{"compound": "LaYO3 (lanthanum yttrium oxide)", "space_group": "P3m1", "system": "-1.2% biaxial strain parallel to (0001)", "method": "PET-OMat-S (machine-learned potential)", "volume per atom [Å³/atom]": 15}
{"compound": "Cd4MgSe2Te3", "space_group": "I-4m2", "method": "PBEsol", "remark": "doubtful", "calculated bandgap energy [eV]": 0.7}
{"compound": "rock-salt RbBr", "space_group": "Fm-3m", "system": "at 0.5 GPa", "method": "LDA", "volume per atom [Å³/atom]": 36, "lab value": "RbBr (Fm-3m) at ambient pressure: volume 40.65 Å³/atom (diffraction)"}
{"compound": "TiWTe8 (titanium tungsten telluride)", "space_group": "P422", "system": "+2.4% biaxial strain parallel to (001)", "method": "r2SCAN", "calculated bandgap energy [eV]": 0.0}
{"compound": "InSe (indium selenide)", "space_group": "P6_3mc", "method": "LDA", "remark": "doubtful", "mean Fermi speed [10⁵ m/s]": 4.560}
{"compound": "Pt4C", "space_group": "Pm-3m", "method": "PET-OMat-S (machine-learned potential)", "formation enthalpy [eV/atom]": 0.4}
{"compound": "SrBaTi2O6 (strontium barium titanium oxide)", "space_group": "P4/mmm", "method": "PBEsol", "volume per atom [Å³/atom]": 12}
{"compound": "NaLiCu2Se2", "space_group": "P4mm", "system": "+3% uniaxial strain along [001]", "method": "PW91", "lowest zone-center optical phonon frequency (negative if imaginary) [cm-1]": 74.29}
{"compound": "cubic GeTe", "space_group": "Fm-3m", "method": "PET-OMAD-S (machine-learned potential)", "Debye temperature from elastic constants [K]": 247.2, "lab value": "GeTe (R3m): Debye temperature 166 K (calorimetric, from liquid-helium-range heat capacity)"}
{"compound": "Hf2Ga6C (hafnium gallium carbide)", "space_group": "Fm-3m", "method": "LDA", "D(E) averaged from about 0.2 eV below to about 0.2 eV above EF [states/eV per atom]": 0.608}
{"compound": "AlPSZn", "space_group": "R3m", "system": "in the ZnGaPS lattice", "method": "PBEsol", "lowest zone-center optical phonon frequency (negative if imaginary) [cm-1]": 82.21}
{"compound": "TaNb2VO10 (tantalum niobium vanadium oxide)", "space_group": "Pm", "system": "+2% [010] uniaxial strain", "method": "PBEsol", "harmonic average of the effective mass of holes over crystal directions [m₀]": 2.323, "strain energy per atom [meV per atom]": 3.430, "uniaxial normal stress (compression negative) [GPa]": 4.343}